First-principles data

GeAs2S2Te2 (Pmm2) | r²SCAN | ρ_calc 5.006 g/cm3 | average nearest-neighbor distance 2.434 Å | a-axis length 5.545 Å | b 5.662 Å | lattice constant c 11.45 Å | avg. 1NN shell distance (As site) 2.812 Å
CaCd2S3 (No. 12) | GGA-PBEsol (remark: without LO-TO splitting) | top zone-centre optical mode 276 cm-1
LaMnGe (No. 59), 90° spiral magnetic order | AM05 | electronic density of states near the Fermi level (within about 0.4 eV) 1.012 states/eV per atom | maximum local spin moment 2.642 Bohr magnetons | energy relative to the solution from a ferromagnetic initial guess -19.59 meV per Mn atom [measured: LaMnGe (P4/nmm): ordered moment 3.58 μB (for Mn, 2 K, neutron powder diffraction)]
HfZrTiNi4As3P (No. 6), (001) biaxial strain, ε = -1% | r²SCAN (remark: doubtful: the average over energy may be far from the value at the Fermi level itself, and can even change the other way) | electronic density of states near the Fermi level (within about 0.4 eV) 0.366 states/eV per atom